HISS predicts that a selenium-on-tellurium substitution (SeTe) in Hf3 S5 Te1 [P3m1] (site fraction 1/4) (remark: doubtful) has an electronic DOS in a window of about ±0.4 eV centered on the Fermi energy of 0.086 states/eV per atom.
Measurements on Co0.75Mn0.25 (alloy, Fm-3m) find a saturation moment per atom of 0.5 μB (magnetisation). PBEsol predicts that Co3 Mn1 [P-6m2] (remark: doubtful) has a magnetic moment per atom of 0.66 Bohr magnetons per atom.